Calculations on a substitutional Sb impurity at the Si site in copper zinc silicon selenide (Pmn2₁) (1 in 4) with HSE yield a calculated widest gap in the density of states around E_F of 0.610 eV, a calculated gap between the highest occupied and lowest unoccupied levels of 0.380 eV, a total spin moment per cell of 1 Bohr magnetons and a highest spin moment of any atom of 0.137 Bohr magnetons. In the lab, undoped Cu2ZnSiSe4 (wurtz-stannite, Pmn21) shows a band gap of 2.2 eV (300 K, indirect).
Calculations on a substitutional Se impurity at the O site (next to 1 Si) in HfTi₂SiO₈ (P2) (1 in 16) with RS-DDH yield a calculated widest gap in the density of states around E_F of 3.395 eV and a calculated gap between the highest occupied and lowest unoccupied levels of 3.395 eV.
With r²SCAN+D3(BJ), we obtain for a substitutional N impurity at the O site (next to 1 Ga and 1 Si) in Ca₃Ga₃Si₂TaO₁₄ (P321) (1 in 28) a calculated widest gap in the density of states around E_F of 2.496 eV and a calculated gap between the highest occupied and lowest unoccupied levels of 1.809 eV.
With HSE, we obtain for YSc5N6 (P4/mmm) a calculated widest gap in the density of states around E_F of 0.900 eV and a calculated gap between the highest occupied and lowest unoccupied levels of 0.900 eV.
Calculations on MgHfO3 (R-3) with M11 yield a calculated widest gap in the density of states around E_F of 12.32 eV and a calculated gap between the highest occupied and lowest unoccupied levels of 12.32 eV.
With HISS, we obtain for a substitutional Zn impurity at the Al site in Cs₂Al₂P₂O₉ (P1̄) (1 in 4) a calculated widest gap in the density of states around E_F of 4.133 eV, a calculated gap between the highest occupied and lowest unoccupied levels of 2.991 eV, a total spin moment per cell of 1 Bohr magnetons and a highest spin moment of any atom of 0.799 Bohr magnetons.
With RS-DDH, we obtain for a substitutional W impurity at the Ge site in kesterite copper zinc germanium sulfide (1 in 4) a calculated widest gap in the density of states around E_F of 0.933 eV, a calculated gap between the highest occupied and lowest unoccupied levels of 0.933 eV, a total spin moment per cell of 2 Bohr magnetons and a highest spin moment of any atom of 1.120 Bohr magnetons. Measurements on undoped Cu2ZnGeS4 (I-4) find a band gap of 2.11 eV (10 K, optical transmission).
With HSEsol, we obtain for B4PAs2Sb (R3m) a calculated widest gap in the density of states around E_F of 1.110 eV and a calculated gap between the highest occupied and lowest unoccupied levels of 1.110 eV.
Calculations on a neutral F vacancy in AcCN2F (P21/m) (40-atom cell) with HSE yield a calculated widest gap in the density of states around E_F of 3.106 eV, a calculated gap between the highest occupied and lowest unoccupied levels of 1.373 eV, a total spin moment per cell of 1 Bohr magnetons and a highest spin moment of any atom of 0.048 Bohr magnetons.
With r²SCAN, we obtain for a substitutional Nb impurity at the Si site in SrSi2-type barium disilicide (1 in 16) a calculated widest gap in the density of states around E_F of 0.443 eV and a calculated gap between the highest occupied and lowest unoccupied levels of 0.443 eV. In the lab, undoped BaSi2 (Pnma) shows a band gap of 1.3 eV.
Calculations on a substitutional As impurity at the O site in ilmenite cadmium metastannate (R3̄) (1 in 24) with DFT-LDA yield a calculated widest gap in the density of states around E_F of 0.765 eV and a calculated gap between the highest occupied and lowest unoccupied levels of 0.000 eV. In the lab, undoped CdSnO3 (ilmenite, R-3) shows a band gap of 3.07 eV.
With GGA-PBEsol, we obtain for LaOH (R3̄m) a calculated widest gap in the density of states around E_F of 2.860 eV and a calculated gap between the highest occupied and lowest unoccupied levels of 2.860 eV.
With HSE, we obtain for InGa₅Al₂N₈ (Cm) a calculated widest gap in the density of states around E_F of 3.071 eV and a calculated gap between the highest occupied and lowest unoccupied levels of 3.071 eV.
Calculations on a substitutional Hg impurity at the Sb site in La₂CuSbS₅ (Ima2) (1 in 4) with r²SCAN+SOC yield a calculated widest gap in the density of states around E_F of 0.909 eV and a calculated gap between the highest occupied and lowest unoccupied levels of 0.000 eV. As measured, undoped La2CuSbS5 (Ima2) has a band gap of 2.06 eV.
Calculations on a neutral Br vacancy (site 1 of 2) in KScIn₂Br₆ (R3) (30-atom cell) with HSE (remark: doubtful: a hybrid seldom loses a moment, so this one has probably kept a false state from its start) yield a calculated widest gap in the density of states around E_F of 2.501 eV, a calculated gap between the highest occupied and lowest unoccupied levels of 0.000 eV, a total spin moment per cell of 0.000 Bohr magnetons and a highest spin moment of any atom of 0.004 Bohr magnetons.
With HSE, we obtain for a substitutional As impurity at the Se site in Sr₂Cu₂ZnO₂Se₂ (I4/mmm) (10% As) a calculated widest gap in the density of states around E_F of 1.759 eV and a calculated gap between the highest occupied and lowest unoccupied levels of 0.000 eV. When undoped Sr2Cu2ZnO2Se2 (I4/mmm) is measured, the band gap is 2.2 eV.